DFT results

crystal, space group, functional, remark, formation energy from the elements [eV per atom], experimental value
AlB2-type TiB2, P6/mmm, PET-OMAD-S (machine-learned potential), -, -1.13, "formation enthalpy -314.9 kJ/mol (298 K, phase equilibria)"
Li2I3BrF2, "I4mm, tetragonal", r2SCAN+D3(BJ), doubtful: it includes the strain energy of another functional's geometry, -1.20, -
La2PdZnO6, "R-3, rhombohedral", PBEsol, -, -2.29, -
CuRu4Ni3, "P2/m, monoclinic", LDA, -, 0.20, -
Al4As3Sb, P-4m2, PET-OMAD-S (machine-learned potential), -, -0.33, -
bismuth iridate pyrochlore, -, LDA, -, -1.37, -
BaCaCu4O6, "P21/m, monoclinic", SevenNet-l3i5 (machine-learned potential), -, -1.31, -
Sc2Zn, "I4/mmm, tetragonal", vdW-DF-cx, doubtful: it includes the strain energy of another functional's geometry, -0.23, -